Computed values

| crystal | symmetry | system | theory | computed band gap [eV] | expt. |
|---|---|---|---|---|---|
| Ir5Pd2RhZr8 | #8 | - | hybrid DFT (HSE06) | 0.00 | - |
| C12O12Ru4S4 | #217 | at 1.5 GPa | optB88-vdW | 2.50 | - |
| IO3Rb | #160 | on the lattice of KO3I | DFT (PBEsol) | 1.64 | unstrained IO3Rb (R3m): optical gap = 4.0 eV (at an unstated temperature) |
| NaCl-type indium monotelluride | - | - | N12-SX | 0.00 | InTe (I4/mcm): band gap = 0.22 eV (polycrystal, optical absorption) |
| Ge2Hf3 | #127 | - | MS1 | 0.00 | band gap = 0 eV (metallic, no gap) |
| B2 CaCd | #221 | - | WC | 0.00 | - |
| C6H4Br2O2Se | #7 | - | r2SCAN+D3(BJ) | 3.12 | - |
| BaCa2MgSi2O8 | P-3m1 | - | hybrid DFT (HSE06) | 6.60 | - |
| NbSn2Se2S4 | C2/m | -1.5% biaxial strain in the (001) plane | HSEsol | 0.00 | - |
| HNbSSe | #160 | -4.5% uniaxial strain along [11-20] | HSE06+D3 | 2.12 | - |
| Ca2Co2N3 | #12 | at 20 GPa | hybrid DFT (HSE06) | 0.00 | - |
| Ir4S3Sb4Te | #146 | on the lattice of Ir4Bi4TeS3 | DFT (PBEsol) | 0.88 | - |
| body-centered cubic tin | - | at 4.5 GPa | hybrid DFT (HSE06) | 0.00 | Sn (α (gray tin), Fd-3m) at ambient pressure: band gap = 0.0 eV (zero-gap) |
| Bi2O6U | #164 | - | DSH | 3.31 | - |
| GeHf3Si3Zr | #6 | on the lattice of ZrTi3Si3Ge | SG4 | 0.00 | - |
| Al2Hf6NP | #12 | on the lattice of Ti6Al2PN | hybrid DFT (HSE06) | 0.00 | - |